Benchmark for KBC2NH9 (P21/c)

Volume
- calculated, HSE06+D3: 9.54 Å³/atom
- calculated, r2SCAN+rVV10: 9.48 Å³/atom
- measured: 10.19 Å³/atom (173 K, diffraction)